First-principles data

HfTi2VO8 [C222], +1.6% biaxial strain in the (100) plane | PBEsol | density of states N(E) averaged over approximately EF ± 0.4 eV: 0.328 states/eV per atom | spin polarization near the Fermi level: 86.91 % | largest local magnetic moment (spin contribution): 0.885 Bohr magnetons | strain energy Es: 3.513 meV/atom | avg. in-plane stress (+ = tension): 3.168 GPa
Al3 Ir2 Rh4 Sn3 [Pmmm] | HSE03+SOC | density of states N(E) averaged over approximately EF ± 0.4 eV: 0.304 states/eV per atom
Pd3 Te8 [R-3], uniaxial strain ε = +1.6% along [0001] | r2SCAN | density of states N(E) averaged over approximately EF ± 0.4 eV: 0.512 states/eV per atom | strain energy Es: 1.662 meV/atom | applied uniaxial stress (σ > 0 for tension): 1.273 GPa
Zr4C2NO [Cmmm] | BEEF-vdW | density of states N(E) averaged over approximately EF ± 0.4 eV: 0.290 states/eV per atom
PtNi3Ge2 [P3m1] | PBEsol | density of states N(E) averaged over approximately EF ± 0.4 eV: 0.525 states/eV per atom
La8 P2 S1 Se1 Te4 [C2/m] | r2SCAN | density of states N(E) averaged over approximately EF ± 0.4 eV: 0.446 states/eV per atom | Hill shear modulus: 36.25 GPa | VRH Young's modulus: 91.77 GPa | isotropic Poisson ratio (VRH): 0.266 | longitudinal sound velocity vl (polycrystalline): 4.329 km s⁻¹ | polycrystalline shear wave velocity: 2.445 km s⁻¹
Cu3 Fe6 Ni2 Pd1 [P4/mmm] | HSE06 | density of states N(E) averaged over approximately EF ± 0.4 eV: 0.397 states/eV per atom | spin polarization near the Fermi level: -49.34 % | largest local magnetic moment (spin contribution): 3.229 Bohr magnetons
CoIn2 [Fddd], at 2.5 GPa | PBEsol | density of states N(E) averaged over approximately EF ± 0.4 eV: 0.923 states/eV per atom
cubic quadruple perovskite SrMn7O12 | AM05 | density of states N(E) averaged over approximately EF ± 0.4 eV: 0.301 states/eV per atom | spin polarization near the Fermi level: 14.57 % | largest local magnetic moment (spin contribution): 3.251 Bohr magnetons
MgCoNi3O8 [R-3m], +3% biaxial strain in the (11-20) plane, other dimensions held | HSE06 (remark: doubtful: the cells may differ in a second way, such as a distortion that only some of them made, so their differences needn't come from the stated change) | density of states N(E) averaged over approximately EF ± 0.4 eV: 0.366 states/eV per atom | strain energy Es: 13.30 meV/atom
Ag3 Ti4 Zn1 Zr4 [I4mm] | r2SCAN | density of states N(E) averaged over approximately EF ± 0.4 eV: 0.823 states/eV per atom
Lu1 Ni2 Si3 [I4/mmm] | MS1 | density of states N(E) averaged over approximately EF ± 0.4 eV: 0.450 states/eV per atom
Cu4 Se3 [I41/amd] | LAK (remark: doubtful: the average over energy may be far from the value at the Fermi level itself, and can even change the other way) | density of states N(E) averaged over approximately EF ± 0.4 eV: 0.394 states/eV per atom
Nb2Mo5W5 [P2/c], +1% biaxial strain in the (001) plane | HSE06 | density of states N(E) averaged over approximately EF ± 0.4 eV: 0.374 states/eV per atom | strain energy Es: 5.688 meV/atom | avg. in-plane stress (+ = tension): 5.565 GPa
Au4 V1 [C2/m] | LDA | density of states N(E) averaged over approximately EF ± 0.4 eV: 0.814 states/eV per atom | largest local magnetic moment (spin contribution): 1.774 Bohr magnetons; vs measured: Au4 V1 (I4/m): ordered moment = 1 μB (for V, pulsed-field magnetization)
Ag8 In3 [C2/m], sheared by +3.6% between the [100] and [010] axes | BEEF-vdW | density of states N(E) averaged over approximately EF ± 0.4 eV: 0.281 states/eV per atom
Cu3 Ni2 Pd4 Sn3 [P3m1] | LAK | density of states N(E) averaged over approximately EF ± 0.4 eV: 0.451 states/eV per atom
LaCu4Sn2 [I4/mcm] | PBEsol | density of states N(E) averaged over approximately EF ± 0.4 eV: 0.291 states/eV per atom | Hill shear modulus: 40.56 GPa | VRH Young's modulus: 107.7 GPa | C11: 165.9 GPa | C12: 69.86 GPa | C13: 59.14 GPa
Se1 Te2 Ti3 [C2/m] | BEEF-vdW | density of states N(E) averaged over approximately EF ± 0.4 eV: 0.817 states/eV per atom
Ba2 O9 Ru3 Sr1 [R-3m], 1.5 GPa | r2SCAN | density of states N(E) averaged over approximately EF ± 0.4 eV: 0.583 states/eV per atom
As1 Bi2 In6 Ti15 [Fmmm] | PBEsol | density of states N(E) averaged over approximately EF ± 0.4 eV: 0.916 states/eV per atom
Ge1 In4 S1 Te6 [P-3m1], (0001)-plane biaxial strain: -1% | r2SCAN+rVV10 | density of states N(E) averaged over approximately EF ± 0.4 eV: 0.257 states/eV per atom | strain energy Es: 1.716 meV/atom | avg. in-plane stress (+ = tension): -0.891 GPa
Pt4 V1 [C2/m], with the lattice vectors of VAu4 | PBEsol | density of states N(E) averaged over approximately EF ± 0.4 eV: 1.292 states/eV per atom
Co1 Cu8 Ti7 [Pmm2], uniaxial strain ε = +3% along [001] | PBEsol | density of states N(E) averaged over approximately EF ± 0.4 eV: 0.666 states/eV per atom | strain energy Es: 3.215 meV/atom | applied uniaxial stress (σ > 0 for tension): 2.630 GPa
Au12 Cu1 Zn3 [Im-3m] | r2SCAN (remark: doubtful: the k-mesh, or the interpolation on it, may be too coarse) | density of states N(E) averaged over approximately EF ± 0.4 eV: 0.312 states/eV per atom
PdPt3Si4 [Pm] | rMS-RPBEl | density of states N(E) averaged over approximately EF ± 0.4 eV: 0.251 states/eV per atom
C7 Cr3 Ta4 [R3], parallel spins | LDA | density of states N(E) averaged over approximately EF ± 0.4 eV: 0.449 states/eV per atom | largest local magnetic moment (spin contribution): 0.001 Bohr magnetons
As2 Hf3 Sb2 Zr1 [P-3m1], (10-10)-plane biaxial strain: +1.5% | PBEsol (remark: doubtful: the average over energy may be far from the value at the Fermi level itself, and can even change the other way) | density of states N(E) averaged over approximately EF ± 0.4 eV: 0.273 states/eV per atom
Pu5Si3 [I4/mcm] | LDA (VWN) | density of states N(E) averaged over approximately EF ± 0.4 eV: 2.928 states/eV per atom | spin polarization near the Fermi level: 72.43 % | largest local magnetic moment (spin contribution): 4.709 Bohr magnetons
Cu2 In1 Sn1 [P-3m1], P-3m1 ordering, 50% unlike pairs | LDA | density of states N(E) averaged over approximately EF ± 0.4 eV: 0.327 states/eV per atom
Al2 Cr1 [Pnma], ferromagnetic (010) planes stacked antiferromagnetically | r2SCAN+SOC | density of states N(E) averaged over approximately EF ± 0.4 eV: 0.447 states/eV per atom | largest local magnetic moment (spin contribution): 3.148 Bohr magnetons | maximum absolute site-resolved orbital moment m_orb: 0.011 Bohr magnetons | total energy with respect to the ferromagnetically initialized calculation: -147.9 meV per Cr atom
Cr1 Hf2 Si2 [C2/m], FM | r2SCAN | density of states N(E) averaged over approximately EF ± 0.4 eV: 0.521 states/eV per atom | spin polarization near the Fermi level: -1.51 % | largest local magnetic moment (spin contribution): 1.977 Bohr magnetons